Calculated properties

formula  space group  expt.  functional  calculated band gap [eV]
PbCdBr₄  R3̄m, No. 166  -  HSE06+D3  3.3
NbIBr2Cl  P-1  -  HSE06  1.7
K₂PoO₃  P6₃, No. 173  -  HSE06 with spin-orbit coupling  4.4
CsRb₂Au₃Bi₂  R3m, No. 160  -  HSE06  1.4
Mn₂TiO₆  Pm, No. 6  -  r2SCAN+rVV10  1.4
LuSbO₃  Pnma, No. 62  -  HSE06  3.6
wurtzite magnesium telluride  -  band gap 3.49 eV (β, wurtzite, direct)  G0W0 with spin-orbit coupling  3.8
LiMn2FeO4  I-42m  -  r2SCAN+U  1.4
ordered MgTe₀.₅Se₀.₅  P6̄m2, No. 187  -  HSE06  1.9
antimony selenide iodide  Pnma, No. 62  band gap 1.66 eV  HSE06  2.0
SrCeAlO₄  I4mm, No. 107  -  HSE06  2.9
Rb₂HgF₄  P4/mmm, No. 123  -  HSE06  3.9